Computed values

LiCN (Pnma); DFT-r2SCAN; volume: 17 Å³/atom; vs measured: volume 17.69 Å³/atom (diffraction)
tetragonal CmSiO₄ (I4₁/amd, no. 141); DFT-r2SCAN; volume: 13 Å³/atom
tetragonal V₃WMn₂ (P4/mmm, no. 123); DFT-r2SCAN; volume: 14 Å³/atom
NdCo2Ge2 (I4/mmm); DFT-r2SCAN; volume: 17 Å³/atom
tetragonal Hf₄RuRh₃ (I4/mmm, no. 139); DFT-r2SCAN; volume: 17 Å³/atom
tetragonal Mo₄Mn (I4/m, no. 87); DFT-r2SCAN; volume: 15 Å³/atom
V2Pd4Pt3 (C2/m); DFT-r2SCAN; volume: 15 Å³/atom
Hf7Co3 (P63mc); DFT-r2SCAN; volume: 19 Å³/atom